DFT results

* chromium phosphide (CrP) (#63): SCAN+rVV10 ΔH<sub>f</sub> -0.1 eV atom⁻¹ [measured: CrP (Pnma): formation enthalpy -124 kJ/mol (give or take 0.044, at 298 K, by chemical transport)]
* ordered ScTe<sub>0.5</sub>S<sub>0.5</sub> (#194), -3.6% biaxial strain parallel to (0001), zero out-of-plane strain: OFR2 N(E) within ~0.2 eV of E<sub>F</sub> 0.283 states/eV per atom, strain energy 36.13 meV/atom, average in-plane stress (tensile positive) -8.379 GPa